Simulation summary

demicheleite-(I) (bismuth thioiodide) (Pnma)
functional: rev-vdW-DF2
E_f: -0.45 eV atom⁻¹
lab value: formation enthalpy = -121.2 kJ/mol, or -0.4187 eV/atom (powder, 298 K, EMF with an ionic-liquid electrolyte)